DFT results

NiPt3S4 [P42/m], temperature: 300 by Boltzmann equation in PET-MAD, on a structure that the potential relaxed and DFT didn't → share of the lattice thermal conductivity that is tunnelling between modes at 300 K by the Boltzmann equation in a learned potential 0.30 %, share of the heat-carrying phonons' scattering that is by four-phonon collisions at 300 K by the Boltzmann equation in a learned potential 7.1 %, free path beyond which half of the heat is carried at 300 K by the Boltzmann equation in a learned potential 205.9 nm, lattice thermal conductivity along a at 300 K by the Boltzmann equation in a learned potential 34.33 W/(m K), lattice thermal conductivity along b at 300 K by the Boltzmann equation in a learned potential 34.33 W/(m K), lattice thermal conductivity along c at 300 K by the Boltzmann equation in a learned potential 27.51 W/(m K)
lutetium orthoarsenate [#141], temperature: 300 by Boltzmann equation in PET-MAD, on a structure that the potential relaxed and DFT didn't → share of the lattice thermal conductivity that is tunnelling between modes at 300 K by the Boltzmann equation in a learned potential 2.91 %, share of the heat-carrying phonons' scattering that is by four-phonon collisions at 300 K by the Boltzmann equation in a learned potential 4.3 %, free path beyond which half of the heat is carried at 300 K by the Boltzmann equation in a learned potential 48.1 nm, lattice thermal conductivity along a at 300 K by the Boltzmann equation in a learned potential 8.26 W/(m K), lattice thermal conductivity along b at 300 K by the Boltzmann equation in a learned potential 8.26 W/(m K), lattice thermal conductivity along c at 300 K by the Boltzmann equation in a learned potential 12.22 W/(m K)
yttrium tungstate [#2], temperature: 300 by Boltzmann equation in PET-MAD, on a structure that the potential relaxed and DFT didn't → share of the lattice thermal conductivity that is tunnelling between modes at 300 K by the Boltzmann equation in a learned potential 34.70 %, share of the heat-carrying phonons' scattering that is by four-phonon collisions at 300 K by the Boltzmann equation in a learned potential 7.2 %, free path beyond which half of the heat is carried at 300 K by the Boltzmann equation in a learned potential 7.6 nm, lattice thermal conductivity along a at 300 K by the Boltzmann equation in a learned potential 1.46 W/(m K), lattice thermal conductivity along b at 300 K by the Boltzmann equation in a learned potential 1.57 W/(m K), lattice thermal conductivity along c at 300 K by the Boltzmann equation in a learned potential 1.35 W/(m K)
AlMoO3 [#12], temperature: 300 by Boltzmann equation in PET-OMat, on a structure that the potential relaxed and DFT didn't → share of the lattice thermal conductivity that is tunnelling between modes at 300 K by the Boltzmann equation in a learned potential 0.46 %, share of the heat-carrying phonons' scattering that is by four-phonon collisions at 300 K by the Boltzmann equation in a learned potential 3.3 %, free path beyond which half of the heat is carried at 300 K by the Boltzmann equation in a learned potential 104.4 nm, lattice thermal conductivity along a at 300 K by the Boltzmann equation in a learned potential 25.46 W/(m K), lattice thermal conductivity along b at 300 K by the Boltzmann equation in a learned potential 51.00 W/(m K), lattice thermal conductivity along c at 300 K by the Boltzmann equation in a learned potential 32.83 W/(m K)
BeAlSbTe [R3m], temperature: 300 by Boltzmann equation in PET-MAD, on a structure that the potential relaxed and DFT didn't → share of the lattice thermal conductivity that is tunnelling between modes at 300 K by the Boltzmann equation in a learned potential 0.31 %, share of the heat-carrying phonons' scattering that is by four-phonon collisions at 300 K by the Boltzmann equation in a learned potential 15.1 %, free path beyond which half of the heat is carried at 300 K by the Boltzmann equation in a learned potential 127.5 nm, lattice thermal conductivity along a at 300 K by the Boltzmann equation in a learned potential 29.35 W/(m K), lattice thermal conductivity along b at 300 K by the Boltzmann equation in a learned potential 29.35 W/(m K), lattice thermal conductivity along c at 300 K by the Boltzmann equation in a learned potential 35.12 W/(m K)
SrHf3Pt3CuSn3Sb [#160], temperature: 300 by Boltzmann equation in PET-MAD, on a structure that the potential relaxed and DFT didn't → share of the lattice thermal conductivity that is tunnelling between modes at 300 K by the Boltzmann equation in a learned potential 2.08 %, share of the heat-carrying phonons' scattering that is by four-phonon collisions at 300 K by the Boltzmann equation in a learned potential 4.5 %, free path beyond which half of the heat is carried at 300 K by the Boltzmann equation in a learned potential 28.2 nm, lattice thermal conductivity along a at 300 K by the Boltzmann equation in a learned potential 6.06 W/(m K), lattice thermal conductivity along b at 300 K by the Boltzmann equation in a learned potential 6.06 W/(m K), lattice thermal conductivity along c at 300 K by the Boltzmann equation in a learned potential 1.74 W/(m K)
Gd3ScO6 [Ia-3], temperature: 300 by Boltzmann equation in PET-OMat, on a structure that the potential relaxed and DFT didn't → share of the lattice thermal conductivity that is tunnelling between modes at 300 K by the Boltzmann equation in a learned potential 11.96 %, share of the heat-carrying phonons' scattering that is by four-phonon collisions at 300 K by the Boltzmann equation in a learned potential 2.6 %, free path beyond which half of the heat is carried at 300 K by the Boltzmann equation in a learned potential 62.2 nm, lattice thermal conductivity along a at 300 K by the Boltzmann equation in a learned potential 5.12 W/(m K), lattice thermal conductivity along b at 300 K by the Boltzmann equation in a learned potential 5.12 W/(m K), lattice thermal conductivity along c at 300 K by the Boltzmann equation in a learned potential 5.12 W/(m K)
Hf4Te3Se5 [#6], temperature: 300 by Boltzmann equation in PET-MAD, on a structure that the potential relaxed and DFT didn't → share of the lattice thermal conductivity that is tunnelling between modes at 300 K by the Boltzmann equation in a learned potential 3.46 %, share of the heat-carrying phonons' scattering that is by four-phonon collisions at 300 K by the Boltzmann equation in a learned potential 8.0 %, free path beyond which half of the heat is carried at 300 K by the Boltzmann equation in a learned potential 60.7 nm, lattice thermal conductivity along a at 300 K by the Boltzmann equation in a learned potential 3.87 W/(m K), lattice thermal conductivity along b at 300 K by the Boltzmann equation in a learned potential 6.73 W/(m K), lattice thermal conductivity along c at 300 K by the Boltzmann equation in a learned potential 0.79 W/(m K)
CsVTeO6 [Pnma], temperature: 300 by Boltzmann equation in PET-MAD, on a structure that the potential relaxed and DFT didn't → share of the lattice thermal conductivity that is tunnelling between modes at 300 K by the Boltzmann equation in a learned potential 15.61 %, share of the heat-carrying phonons' scattering that is by four-phonon collisions at 300 K by the Boltzmann equation in a learned potential 7.8 %, free path beyond which half of the heat is carried at 300 K by the Boltzmann equation in a learned potential 9.0 nm, lattice thermal conductivity along a at 300 K by the Boltzmann equation in a learned potential 3.13 W/(m K), lattice thermal conductivity along b at 300 K by the Boltzmann equation in a learned potential 4.15 W/(m K), lattice thermal conductivity along c at 300 K by the Boltzmann equation in a learned potential 3.27 W/(m K)
Ca3Mg2P2S2 [R-3m], temperature: 300, grain: 20 by Boltzmann equation in PET-MAD, on a structure that the potential relaxed and DFT didn't → share of the lattice thermal conductivity that is tunnelling between modes at 300 K by the Boltzmann equation in a learned potential 3.43 %, share of the heat-carrying phonons' scattering that is by four-phonon collisions at 300 K by the Boltzmann equation in a learned potential 11.0 %, free path beyond which half of the heat is carried at 300 K by the Boltzmann equation in a learned potential 20.7 nm, lattice thermal conductivity along a at 300 K by the Boltzmann equation in a learned potential 7.97 W/(m K), lattice thermal conductivity along b at 300 K by the Boltzmann equation in a learned potential 7.97 W/(m K), lattice thermal conductivity along c at 300 K by the Boltzmann equation in a learned potential 6.20 W/(m K)
TiRuTe [#216], temperature: 300 by Boltzmann equation in PET-MAD, on a structure that the potential relaxed and DFT didn't → share of the lattice thermal conductivity that is tunnelling between modes at 300 K by the Boltzmann equation in a learned potential 0.00 %, share of the heat-carrying phonons' scattering that is by four-phonon collisions at 300 K by the Boltzmann equation in a learned potential 6.0 %, free path beyond which half of the heat is carried at 300 K by the Boltzmann equation in a learned potential 62.3 nm, lattice thermal conductivity along a at 300 K by the Boltzmann equation in a learned potential 18.61 W/(m K), lattice thermal conductivity along b at 300 K by the Boltzmann equation in a learned potential 18.61 W/(m K), lattice thermal conductivity along c at 300 K by the Boltzmann equation in a learned potential 18.61 W/(m K)
nickel orthogermanate [#227], temperature: 300 by Boltzmann equation in PET-OMat, on a structure that the potential relaxed and DFT didn't → share of the lattice thermal conductivity that is tunnelling between modes at 300 K by the Boltzmann equation in a learned potential 1.77 %, share of the heat-carrying phonons' scattering that is by four-phonon collisions at 300 K by the Boltzmann equation in a learned potential 3.0 %, free path beyond which half of the heat is carried at 300 K by the Boltzmann equation in a learned potential 114.8 nm, lattice thermal conductivity along a at 300 K by the Boltzmann equation in a learned potential 29.67 W/(m K), lattice thermal conductivity along b at 300 K by the Boltzmann equation in a learned potential 29.67 W/(m K), lattice thermal conductivity along c at 300 K by the Boltzmann equation in a learned potential 29.67 W/(m K)
Na3Li3Al2H12 [#230], temperature: 300 by Boltzmann equation in PET-MAD, on a structure that the potential relaxed and DFT didn't → share of the lattice thermal conductivity that is tunnelling between modes at 300 K by the Boltzmann equation in a learned potential 20.23 %, share of the heat-carrying phonons' scattering that is by four-phonon collisions at 300 K by the Boltzmann equation in a learned potential 5.6 %, free path beyond which half of the heat is carried at 300 K by the Boltzmann equation in a learned potential 33.8 nm, lattice thermal conductivity along a at 300 K by the Boltzmann equation in a learned potential 3.17 W/(m K), lattice thermal conductivity along b at 300 K by the Boltzmann equation in a learned potential 3.17 W/(m K), lattice thermal conductivity along c at 300 K by the Boltzmann equation in a learned potential 3.17 W/(m K)
FePt2SbO8 [Cmmm], temperature: 300 by Boltzmann equation in PET-OMat, on a structure that the potential relaxed and DFT didn't → share of the lattice thermal conductivity that is tunnelling between modes at 300 K by the Boltzmann equation in a learned potential 1.40 %, share of the heat-carrying phonons' scattering that is by four-phonon collisions at 300 K by the Boltzmann equation in a learned potential 17.8 %, free path beyond which half of the heat is carried at 300 K by the Boltzmann equation in a learned potential 52.7 nm, lattice thermal conductivity along a at 300 K by the Boltzmann equation in a learned potential 16.30 W/(m K), lattice thermal conductivity along b at 300 K by the Boltzmann equation in a learned potential 16.47 W/(m K), lattice thermal conductivity along c at 300 K by the Boltzmann equation in a learned potential 40.80 W/(m K)
NbPO5 [Cc], temperature: 300 by Boltzmann equation in PET-MAD, on a structure that the potential relaxed and DFT didn't → share of the lattice thermal conductivity that is tunnelling between modes at 300 K by the Boltzmann equation in a learned potential 11.00 %, share of the heat-carrying phonons' scattering that is by four-phonon collisions at 300 K by the Boltzmann equation in a learned potential 22.0 %, free path beyond which half of the heat is carried at 300 K by the Boltzmann equation in a learned potential 8.1 nm, lattice thermal conductivity along a at 300 K by the Boltzmann equation in a learned potential 4.58 W/(m K), lattice thermal conductivity along b at 300 K by the Boltzmann equation in a learned potential 1.62 W/(m K), lattice thermal conductivity along c at 300 K by the Boltzmann equation in a learned potential 3.88 W/(m K)
cadmium tin diphosphide [#115], temperature: 300 by Boltzmann equation in PET-MAD, on a structure that the potential relaxed and DFT didn't → share of the lattice thermal conductivity that is tunnelling between modes at 300 K by the Boltzmann equation in a learned potential 0.12 %, share of the heat-carrying phonons' scattering that is by four-phonon collisions at 300 K by the Boltzmann equation in a learned potential 19.0 %, free path beyond which half of the heat is carried at 300 K by the Boltzmann equation in a learned potential 212.7 nm, lattice thermal conductivity along a at 300 K by the Boltzmann equation in a learned potential 21.31 W/(m K), lattice thermal conductivity along b at 300 K by the Boltzmann equation in a learned potential 21.31 W/(m K), lattice thermal conductivity along c at 300 K by the Boltzmann equation in a learned potential 20.13 W/(m K); vs measured: CdSnP2 (chalcopyrite, I-42d): thermal conductivity = 14 W/(m K) (300 K)
Au2InAlTe4 [#23], temperature: 300 by Boltzmann equation in PET-MAD, on a structure that the potential relaxed and DFT didn't → share of the lattice thermal conductivity that is tunnelling between modes at 300 K by the Boltzmann equation in a learned potential 4.37 %, share of the heat-carrying phonons' scattering that is by four-phonon collisions at 300 K by the Boltzmann equation in a learned potential 17.0 %, free path beyond which half of the heat is carried at 300 K by the Boltzmann equation in a learned potential 23.1 nm, lattice thermal conductivity along a at 300 K by the Boltzmann equation in a learned potential 1.42 W/(m K), lattice thermal conductivity along b at 300 K by the Boltzmann equation in a learned potential 0.33 W/(m K), lattice thermal conductivity along c at 300 K by the Boltzmann equation in a learned potential 1.36 W/(m K)
TiGeO4 [#119], temperature: 300 by Boltzmann equation in PET-MAD, on a structure that the potential relaxed and DFT didn't → share of the lattice thermal conductivity that is tunnelling between modes at 300 K by the Boltzmann equation in a learned potential 2.13 %, share of the heat-carrying phonons' scattering that is by four-phonon collisions at 300 K by the Boltzmann equation in a learned potential 3.8 %, free path beyond which half of the heat is carried at 300 K by the Boltzmann equation in a learned potential 38.8 nm, lattice thermal conductivity along a at 300 K by the Boltzmann equation in a learned potential 19.73 W/(m K), lattice thermal conductivity along b at 300 K by the Boltzmann equation in a learned potential 19.73 W/(m K), lattice thermal conductivity along c at 300 K by the Boltzmann equation in a learned potential 16.66 W/(m K)
Li3Ti4Ni4In3Pb [R3m], temperature: 300 by Boltzmann equation in PET-OMat, on a structure that the potential relaxed and DFT didn't → share of the lattice thermal conductivity that is tunnelling between modes at 300 K by the Boltzmann equation in a learned potential 4.19 %, share of the heat-carrying phonons' scattering that is by four-phonon collisions at 300 K by the Boltzmann equation in a learned potential 5.0 %, free path beyond which half of the heat is carried at 300 K by the Boltzmann equation in a learned potential 48.1 nm, lattice thermal conductivity along a at 300 K by the Boltzmann equation in a learned potential 4.71 W/(m K), lattice thermal conductivity along b at 300 K by the Boltzmann equation in a learned potential 4.71 W/(m K), lattice thermal conductivity along c at 300 K by the Boltzmann equation in a learned potential 4.35 W/(m K)
NiCr2O7 [P21/c], temperature: 300 by Boltzmann equation in PET-OMat, on a structure that the potential relaxed and DFT didn't → share of the lattice thermal conductivity that is tunnelling between modes at 300 K by the Boltzmann equation in a learned potential 40.03 %, share of the heat-carrying phonons' scattering that is by four-phonon collisions at 300 K by the Boltzmann equation in a learned potential 31.0 %, free path beyond which half of the heat is carried at 300 K by the Boltzmann equation in a learned potential 5.1 nm, lattice thermal conductivity along a at 300 K by the Boltzmann equation in a learned potential 1.34 W/(m K), lattice thermal conductivity along b at 300 K by the Boltzmann equation in a learned potential 1.03 W/(m K), lattice thermal conductivity along c at 300 K by the Boltzmann equation in a learned potential 1.05 W/(m K)
CdZnSe2 [P-4m2], temperature: 300, grain: 50 by Boltzmann equation in PET-MAD, on a structure that the potential relaxed and DFT didn't → share of the lattice thermal conductivity that is tunnelling between modes at 300 K by the Boltzmann equation in a learned potential 0.91 %, share of the heat-carrying phonons' scattering that is by four-phonon collisions at 300 K by the Boltzmann equation in a learned potential 16.8 %, free path beyond which half of the heat is carried at 300 K by the Boltzmann equation in a learned potential 108.9 nm, lattice thermal conductivity along a at 300 K by the Boltzmann equation in a learned potential 8.02 W/(m K), lattice thermal conductivity along b at 300 K by the Boltzmann equation in a learned potential 8.02 W/(m K), lattice thermal conductivity along c at 300 K by the Boltzmann equation in a learned potential 6.96 W/(m K)
MgGeB2O6 [#148], temperature: 300 by Boltzmann equation in PET-MAD, on a structure that the potential relaxed and DFT didn't → share of the lattice thermal conductivity that is tunnelling between modes at 300 K by the Boltzmann equation in a learned potential 2.00 %, share of the heat-carrying phonons' scattering that is by four-phonon collisions at 300 K by the Boltzmann equation in a learned potential 3.1 %, free path beyond which half of the heat is carried at 300 K by the Boltzmann equation in a learned potential 32.5 nm, lattice thermal conductivity along a at 300 K by the Boltzmann equation in a learned potential 19.21 W/(m K), lattice thermal conductivity along b at 300 K by the Boltzmann equation in a learned potential 19.21 W/(m K), lattice thermal conductivity along c at 300 K by the Boltzmann equation in a learned potential 11.75 W/(m K)
magnesium monoxide [#225], temperature: 300 by Boltzmann equation in PET-OMat, on a structure that the potential relaxed and DFT didn't → share of the lattice thermal conductivity that is tunnelling between modes at 300 K by the Boltzmann equation in a learned potential 1.00 %, share of the heat-carrying phonons' scattering that is by four-phonon collisions at 300 K by the Boltzmann equation in a learned potential 12.0 %, free path beyond which half of the heat is carried at 300 K by the Boltzmann equation in a learned potential 33.2 nm, lattice thermal conductivity along a at 300 K by the Boltzmann equation in a learned potential 44.60 W/(m K), lattice thermal conductivity along b at 300 K by the Boltzmann equation in a learned potential 44.60 W/(m K), lattice thermal conductivity along c at 300 K by the Boltzmann equation in a learned potential 44.60 W/(m K); vs measured: thermal conductivity = 38 W/(m K) (ceramic, 298 K), thermal conductivity = 60 W/(m K) (295 K)
TlCuCd2Sb2Se6 [#121], temperature: 300 by Boltzmann equation in PET-MAD, on a structure that the potential relaxed and DFT didn't → share of the lattice thermal conductivity that is tunnelling between modes at 300 K by the Boltzmann equation in a learned potential 39.81 %, share of the heat-carrying phonons' scattering that is by four-phonon collisions at 300 K by the Boltzmann equation in a learned potential 17.4 %, free path beyond which half of the heat is carried at 300 K by the Boltzmann equation in a learned potential 5.2 nm, lattice thermal conductivity along a at 300 K by the Boltzmann equation in a learned potential 0.33 W/(m K), lattice thermal conductivity along b at 300 K by the Boltzmann equation in a learned potential 0.33 W/(m K), lattice thermal conductivity along c at 300 K by the Boltzmann equation in a learned potential 0.36 W/(m K)
Ga4GeO8 [#12], temperature: 300 by Boltzmann equation in PET-MAD, on a structure that the potential relaxed and DFT didn't → share of the lattice thermal conductivity that is tunnelling between modes at 300 K by the Boltzmann equation in a learned potential 2.56 %, share of the heat-carrying phonons' scattering that is by four-phonon collisions at 300 K by the Boltzmann equation in a learned potential 4.4 %, free path beyond which half of the heat is carried at 300 K by the Boltzmann equation in a learned potential 44.7 nm, lattice thermal conductivity along a at 300 K by the Boltzmann equation in a learned potential 9.71 W/(m K), lattice thermal conductivity along b at 300 K by the Boltzmann equation in a learned potential 22.11 W/(m K), lattice thermal conductivity along c at 300 K by the Boltzmann equation in a learned potential 11.22 W/(m K)
tin(IV) oxide [#12], temperature: 300 by Boltzmann equation in PET-MAD, on a structure that the potential relaxed and DFT didn't → share of the lattice thermal conductivity that is tunnelling between modes at 300 K by the Boltzmann equation in a learned potential 1.43 %, share of the heat-carrying phonons' scattering that is by four-phonon collisions at 300 K by the Boltzmann equation in a learned potential 4.8 %, free path beyond which half of the heat is carried at 300 K by the Boltzmann equation in a learned potential 70.9 nm, lattice thermal conductivity along a at 300 K by the Boltzmann equation in a learned potential 15.47 W/(m K), lattice thermal conductivity along b at 300 K by the Boltzmann equation in a learned potential 42.95 W/(m K), lattice thermal conductivity along c at 300 K by the Boltzmann equation in a learned potential 17.60 W/(m K); vs measured: SnO2 (P42/mnm): thermal conductivity = 98 W/(m K) (along c, 300 K); SnO2 (rutile, P42/mnm): thermal conductivity = 55 W/(m K) (in the basal plane)
Ga5Sb4P [#82], temperature: 300 by Boltzmann equation in PET-MAD, on a structure that the potential relaxed and DFT didn't → share of the lattice thermal conductivity that is tunnelling between modes at 300 K by the Boltzmann equation in a learned potential 0.34 %, share of the heat-carrying phonons' scattering that is by four-phonon collisions at 300 K by the Boltzmann equation in a learned potential 10.0 %, free path beyond which half of the heat is carried at 300 K by the Boltzmann equation in a learned potential 392.9 nm, lattice thermal conductivity along a at 300 K by the Boltzmann equation in a learned potential 19.11 W/(m K), lattice thermal conductivity along b at 300 K by the Boltzmann equation in a learned potential 19.11 W/(m K), lattice thermal conductivity along c at 300 K by the Boltzmann equation in a learned potential 18.28 W/(m K)
RbBaSb [P-62m], temperature: 300 by Boltzmann equation in PET-MAD, on a structure that the potential relaxed and DFT didn't → share of the lattice thermal conductivity that is tunnelling between modes at 300 K by the Boltzmann equation in a learned potential 12.00 %, share of the heat-carrying phonons' scattering that is by four-phonon collisions at 300 K by the Boltzmann equation in a learned potential 11.0 %, free path beyond which half of the heat is carried at 300 K by the Boltzmann equation in a learned potential 13.3 nm, lattice thermal conductivity along a at 300 K by the Boltzmann equation in a learned potential 0.80 W/(m K), lattice thermal conductivity along b at 300 K by the Boltzmann equation in a learned potential 0.80 W/(m K), lattice thermal conductivity along c at 300 K by the Boltzmann equation in a learned potential 0.81 W/(m K)
Y2PoO2 [#139], temperature: 300 by Boltzmann equation in PET-MAD, on a structure that the potential relaxed and DFT didn't → share of the lattice thermal conductivity that is tunnelling between modes at 300 K by the Boltzmann equation in a learned potential 1.20 %, share of the heat-carrying phonons' scattering that is by four-phonon collisions at 300 K by the Boltzmann equation in a learned potential 9.2 %, free path beyond which half of the heat is carried at 300 K by the Boltzmann equation in a learned potential 21.7 nm, lattice thermal conductivity along a at 300 K by the Boltzmann equation in a learned potential 13.91 W/(m K), lattice thermal conductivity along b at 300 K by the Boltzmann equation in a learned potential 13.91 W/(m K), lattice thermal conductivity along c at 300 K by the Boltzmann equation in a learned potential 4.88 W/(m K)
TaFeAs [#216], temperature: 300 by Boltzmann equation in PET-MAD, on a structure that the potential relaxed and DFT didn't → share of the lattice thermal conductivity that is tunnelling between modes at 300 K by the Boltzmann equation in a learned potential 0.00 %, share of the heat-carrying phonons' scattering that is by four-phonon collisions at 300 K by the Boltzmann equation in a learned potential 3.0 %, free path beyond which half of the heat is carried at 300 K by the Boltzmann equation in a learned potential 92.3 nm, lattice thermal conductivity along a at 300 K by the Boltzmann equation in a learned potential 23.18 W/(m K), lattice thermal conductivity along b at 300 K by the Boltzmann equation in a learned potential 23.18 W/(m K), lattice thermal conductivity along c at 300 K by the Boltzmann equation in a learned potential 23.18 W/(m K)
Al2Zr2GeB2O12 [#5], temperature: 300 by Boltzmann equation in PET-MAD, on a structure that the potential relaxed and DFT didn't → share of the lattice thermal conductivity that is tunnelling between modes at 300 K by the Boltzmann equation in a learned potential 5.90 %, share of the heat-carrying phonons' scattering that is by four-phonon collisions at 300 K by the Boltzmann equation in a learned potential 2.6 %, free path beyond which half of the heat is carried at 300 K by the Boltzmann equation in a learned potential 42.4 nm, lattice thermal conductivity along a at 300 K by the Boltzmann equation in a learned potential 8.53 W/(m K), lattice thermal conductivity along b at 300 K by the Boltzmann equation in a learned potential 8.20 W/(m K), lattice thermal conductivity along c at 300 K by the Boltzmann equation in a learned potential 8.89 W/(m K)
AgInTeSe [#24], temperature: 300 by Boltzmann equation in PET-MAD, on a structure that the potential relaxed and DFT didn't → share of the lattice thermal conductivity that is tunnelling between modes at 300 K by the Boltzmann equation in a learned potential 10.26 %, share of the heat-carrying phonons' scattering that is by four-phonon collisions at 300 K by the Boltzmann equation in a learned potential 27.9 %, free path beyond which half of the heat is carried at 300 K by the Boltzmann equation in a learned potential 26.0 nm, lattice thermal conductivity along a at 300 K by the Boltzmann equation in a learned potential 1.09 W/(m K), lattice thermal conductivity along b at 300 K by the Boltzmann equation in a learned potential 0.89 W/(m K), lattice thermal conductivity along c at 300 K by the Boltzmann equation in a learned potential 0.89 W/(m K)